First-principles data

* (101) tetragonal Ag2 Au1 S2 surface in I4/mmm, tetragonal, d_slab = 7.2 Å: DFT-r2SCAN density of states within about 0.2 eV of the Fermi level 0.500 states/eV per atom
* monoclinic Se8 Sn2 Zr3 in C2/m, monoclinic: DFT-HSE06 lattice constant a 14.88 Å, lattice constant b 7.766 Å, lattice constant c 6.761 Å, density 5.080 g/cm³, mean distance to the nearest neighbour 2.665 Å, β of the conventional cell 106.9 °
* (110) rock-salt plutonium monoantimonide surface, d_slab = 10.9 Å: PBEsol+SOC work function 3.61 eV
* Ti2NbCo in P4/mmm, (110) surface, 8.5 Å film: DFT-r2SCAN density of states within about 0.2 eV of the Fermi level 0.892 states/eV per atom
* tetragonal Ca2 Pt4 Si3 Zn1 in P4̄m2, tetragonal: r²SCAN+SOC density of states within about 0.4 eV of the Fermi level 0.486 states/eV per atom
* (112̄0) rhombohedral La3 P2 surface in R3̄m, rhombohedral, d_slab = 8.3 Å: DFT-HSE06 theoretical band gap 0.00 eV
* Cs2GeI4 in I4/mmm: DFT-HSE06 volume 48.2 Å³/atom
* TiPd in P21/m, (010) surface, 6.8 Å film: DFT-r2SCAN mean distance to the nearest neighbour 2.652 Å, distance between the film's outermost nuclei 4.522 Å, shortest distance between two atoms 2.622 Å
* delta′-dititanium nitride, sodium substituting for titanium, 1 in every 20 substituted: DFT-r2SCAN lattice constant a 4.144 Å, lattice constant c 8.894 Å, mean distance from the doped site to its 3 nearest neighbours 2.238 Å, change in volume per atom 1.236 %
* D022 VNi₃: DFT-PBEsol (remark: doubtful: it relaxed to a cell whose proportions differ from the given one's by over 8%) volume 10.8 Å³/atom; vs observed: volume 11.31 Å³/atom (diffraction)
* monoclinic Cd2 Hg2 S2 Se1 Te1 in Cm, monoclinic: TM (remark: doubtful: it includes the strain energy of another functional's geometry) energy of mixing from Cd2Hg2SeTe3 and Cd2Hg2SeS3 in the P3m1 structure 3.859 meV/atom
* trigonal Ba3 O9 Sr1 Ta2 in P3̄m1, trigonal: MACE-MPA-0 (machine-learned potential) volume 16.1 Å³/atom; vs observed: Ba3 O9 Sr1 Ta2 (P63/mmc): volume 16.34 Å³/atom (diffraction)
* rhombohedral S6 Se1 Zn7 in R3m, rhombohedral, neutral vacant sulfur site (site 2 of 6), 42-atom supercell, elemental reference states: SevenNet-l3i5 (machine-learned potential) defect formation energy 3.91 eV
* (110) tetragonal Ir3 Sc2 Y1 surface in P4/mmm, tetragonal, d_slab = 9.2 Å: PET-OMat-S (machine-learned potential) surface energy 1.55 J/m2
* ZrTi2SiO8 in Cmmm, (100) surface, 9.5 Å film: N12 electron affinity 5.29 eV
* CaScZn4 in F-43m, Zr substituting for Sc, 1 in 4: DFT-PBEsol density of states within about 0.4 eV of the Fermi level 0.595 states/eV per atom
* monoclinic As2 Ga3 In1 Sb2 in Cm, monoclinic: SCAN (remark: doubtful: it includes the strain energy of another functional's geometry) energy of formation -0.23 eV/atom
* tetragonal Ge2 Pt1 Ti2 in P4/mbm, tetragonal: DFT-r2SCAN energy of formation -0.70 eV/atom
* (100) tetragonal B2 C1 Co2 Gd1 surface in I4/mmm, tetragonal, d_slab = 5.3 Å: DFT-PBEsol work function 4.19 eV
* trigonal Ba3 Fe2 Mg1 O9 in P3̄m1, trigonal, neutral vacant barium site (site 2 of 2), 30-atom supercell, elemental reference states: GAM (remark: doubtful: it includes the strain energy of another functional's geometry) defect formation energy 7.32 eV
* triclinic As3 Be2 Sb1 Si1 Sn1 in P1, triclinic: PET-MAD-S 1.6 (machine-learned potential) shear modulus (Hill average) 44.68 GPa, Young's modulus (Hill average) 109.3 GPa, highest zone-centre vibration of the computed cell 537.8 cm⁻¹, energy of mixing from Be2SnSiAs4 and Be2SnSiSb4 in the I-4 structure 21.15 meV/atom, Poisson's ratio (Hill average) 0.223, longitudinal speed of sound in a polycrystal 5.087 km/s
* orthorhombic La3 O6 Sc1 in Cmc2₁, orthorhombic, nitrogen substituting for oxygen (site 1 of 4), 1 in every 24 substituted: DFT-HSE06 theoretical widest gap near the Fermi level 2.485 eV, theoretical gap between filled and empty levels 2.148 eV, net spin moment of the cell 1 μB, largest spin moment on one atom 0.709 μB
* tetragonal Al1 As2 In2 Sb1 in I4̄m2, tetragonal, selenium substituting for arsenic, 1 in every 10 substituted: SG4 (remark: doubtful) substitution energy -0.21 eV
* monoclinic O1 Si10 Sr10 in C2/m, monoclinic, barium substituting for strontium (14-fold site), 1 in every 20 substituted: r²SCAN+D3(BJ)+SOC density of states within about 0.4 eV of the Fermi level 0.283 states/eV per atom